DFT results

SnRuTe [Pmn2₁] | HSE06 hybrid DFT | theoretical minimum direct band gap 0.96 eV
Tl4CdTe3 [Iba2] | HSE06 hybrid DFT | theoretical minimum direct band gap 0.87 eV
rock salt CdS [Fm3̄m] | DFT (PBE) | theoretical minimum direct band gap 1.60 eV; vs observed: CdS (hexagonal, P63mc): band gap = 2.42 eV
BaCdS₂ [Pnma] | HSEsol | theoretical minimum direct band gap 2.80 eV | ρ 4.96 g/cm3 | energy relative to competing phases 21 meV atom⁻¹
Li₂InGaTe₄ [I4̄] | HSE06 hybrid DFT | theoretical minimum direct band gap 2.47 eV
CsAgF6 [R-3m] | r2SCAN meta-GGA | theoretical minimum direct band gap 2.12 eV
KBH₄S₄ [Cc] | r2SCAN meta-GGA | theoretical minimum direct band gap 4.50 eV
Sr₃Co₂RhO₉ [Cm] | r2SCAN+U | theoretical minimum direct band gap 0.38 eV
TlInS₂ [I4/mcm] | HSEsol | theoretical minimum direct band gap 1.25 eV | theoretical SOC-corrected band gap 1.04 eV | ρ 6.39 g/cm3 | energy relative to competing phases 21 meV atom⁻¹; vs observed: TlInS2 (layered, C2/c): smallest direct gap = 2.58 eV (10 K, absorption and reflection spectroscopy); TlInS2 (monoclinic layered, C2/c): band gap = 2.23 eV (300 K, optical measurements)
NaBiGe₂O₆ [R3] | HSE06 hybrid DFT | theoretical minimum direct band gap 3.37 eV
Cs₃AgO₂ [C2/c] | HSE06 hybrid DFT | theoretical minimum direct band gap 2.60 eV
Na₂CdS₂ [Ibam] | r2SCAN meta-GGA | theoretical minimum direct band gap 2.29 eV
BaPbBr₄ [P2/c] | HSE06 hybrid DFT | theoretical minimum direct band gap 4.31 eV
Cs₂Fe₂O(AsO₄)₂ [P3̄m1] | r2SCAN+U | theoretical minimum direct band gap 3.11 eV
BaZnGe₂S₆ [P1] | r2SCANh | theoretical minimum direct band gap 3.75 eV | ρ 3.81 g/cm3 | energy relative to competing phases 10 meV atom⁻¹
NaSrFeIrO₆ [P2₁] | r2SCAN+U | theoretical minimum direct band gap 0.56 eV
BiAlIrO6 [P312] | HSE06 hybrid DFT | theoretical minimum direct band gap 0.87 eV | ρ 7.98 g/cm3
CsAu₂I₃ [Cmcm] | HSE06 hybrid DFT | theoretical minimum direct band gap 2.56 eV
PbMg(CO₃)₂ [R3̄] | HSE06 hybrid DFT | theoretical minimum direct band gap 5.95 eV
BaYCuCoO₅ [P4mm] | r2SCAN+rVV10 | theoretical minimum direct band gap 0.59 eV
CuBS2 [I-42d] | HSE06 hybrid DFT | theoretical minimum direct band gap 2.76 eV; vs observed: optical gap = 3.61 eV (at an unstated temperature, by diffuse reflectance, on a powder)
KVH3 [Pm-3m] | DFT (PBE) | theoretical minimum direct band gap 1.59 eV
LiGeIrO₄ [Imma] | HSE06 hybrid DFT | theoretical minimum direct band gap 3.85 eV
(CHNCl₂)(Cl₂) [P1̄] | r2SCAN+D4 | theoretical minimum direct band gap 3.31 eV
KLa₂CuS₆ [C2/c] | HSE06 hybrid DFT | theoretical minimum direct band gap 2.42 eV; vs observed: band gap = 2.4 eV (powder, 295 K, diffuse reflectance)
KBC₄N₄ [I4₁/a] | HSE06 hybrid DFT | theoretical minimum direct band gap 7.89 eV
HBO₂ [Cc] | r2SCAN0 | theoretical minimum direct band gap 10.53 eV | ρ 2.67 g/cm3 | energy relative to competing phases 58 meV atom⁻¹; vs observed: HBO2 (metaborite, P-43n): density = 2.47 g/cm³ (measured specific gravity)
NiFe₂F₈ [C2/m] | r2SCAN+U | theoretical minimum direct band gap 2.89 eV
TlMoF₄ [Immm] | r2SCAN meta-GGA | theoretical minimum direct band gap 2.58 eV
Li7AsF4 [P4/mmm] | HSE06 hybrid DFT | theoretical minimum direct band gap 2.94 eV
BiSF [P6₃/mmc] | HSE06 hybrid DFT | theoretical minimum direct band gap 2.46 eV
Ag₃LuTe₃ [R3̄c] | HSE06 hybrid DFT | theoretical minimum direct band gap 0.91 eV